DFT results

cubic antiperovskite Ba₃SnO, -1.5% biaxial strain in the (001) plane; r2SCAN+SOC; ΔE vs. the undeformed cell: 4.066 meV per atom; avg. in-plane stress (+ = tension): -1.365 GPa
Mo₂N (I4₁/amd), +2.4% shear strain between [110] and [001]; r2SCAN meta-GGA; density of states N(E) averaged over approximately EF ± 0.2 eV: 0.664 states/eV per atom; ΔE vs. the undeformed cell: 1.145 meV per atom; stress in shear: 1.362 GPa
Ga2Te5 (Cmc21); HSE06+D3; lattice parameter a: 4.150 Å; b: 16.18 Å; c: 13.63 Å; density: 5.642 g/cm³; mean nearest-neighbour (NN) spacing: 2.659 Å; shortest bond length from Ga to its first coordination sphere: 2.567 Å; vs measured: Ga2Te5 (tetragonal, I4/m): density 5.85 g/cm³
Ti₂MoSn (P4₂/mmc); r2SCAN meta-GGA; density of states N(E) averaged over approximately EF ± 0.4 eV: 1.218 states/eV per atom
Sc₃In₃SnSe₈ (R3̄m); HSE06 hybrid DFT; density of states N(E) averaged over approximately EF ± 0.4 eV: 0.095 states/eV per atom
LiFeBr₂I₂ (C2); DFT (PBEsol); mean atomic volume: 33.6 Å³/atom
Ca₆TaSO₇ (F4̄3m); CHGNet 0.3.0 (machine-learned potential); Voigt–Reuss–Hill shear modulus: 27.17 GPa; Young's modulus E in the Hill approximation: 72.25 GPa; C11: 121.2 GPa; C12: 45.32 GPa; C44: 21.66 GPa; Poisson's ratio (Hill): 0.330
C₄H₇I₂NS₂ (Cc), at 5 GPa; HSE06+D3(BJ); mean atomic volume: 11.7 Å³/atom; vs measured: C4H7I2NS2 (Cc) at ambient pressure: volume 15.58 Å³/atom (293 K, diffraction)
Ba₄TiRuO₈ (Cmmm); DFT-LDA; calculated band gap Eg: 0.00 eV
MnFe2Si (Fm-3m), -1% biaxial strain in the (001) plane; CHGNet 0.3.0 (machine-learned potential); mean atomic volume: 10.9 Å³/atom; vs measured: unstrained MnFe2Si (Fm-3m): volume 10.92 Å³/atom (diffraction)
La₂OsRhSi₄ (Amm2); vdW-DF-C09 (remark: doubtful: it includes the strain energy of another functional's geometry); E_form: -0.84 eV atom⁻¹
ordered Ba₀.₅Sr₀.₅AuSH (P4mm); DFT (PBEsol); mh* (harmonic average over directions): 0.721 m_0